Crystal, Symmetry, Case, Theory, Calculated direct band gap [eV], measured
Hf1 O6 Pb2 Sn1, R3, -, B3LYP, 4.948, -
ordered AlP₀.₅As₀.₅, Pmc2₁, lattice fixed to that of Al₂PSb, hybrid DFT (HSE06), 2.333, -
InGa2P2Sb, Imm2, -, hybrid DFT (HSE06), 0.810, -
Ca2SSe, R-3m, +0.75% uniaxial strain along [0001], hybrid DFT (HSE06), 3.976, -
MgHgS2, Cm, -, ωB97X, 7.154, -
Al5As2Sb3, I-4m2, "+2% biaxial strain in the (001) plane, other dimensions held", r2SCANh, 1.521, -
α-quartz SiO₂, -, under 12 GPa, hybrid DFT (HSE06), 8.648, "SiO2 (P42/mnm) at ambient pressure: optical gap = 8.75 eV (single crystal, 290 K, optical absorption threshold)"
ordered Cd₀.₅Zn₀.₅S₀.₅Se₀.₅, Cm, -, hybrid DFT (HSE06), 2.006, "Cd0.5Zn0.5S0.5Se0.5 (wurtzite, P63mc): band gap = 2.43 eV (film, 300 K, optical transmission)"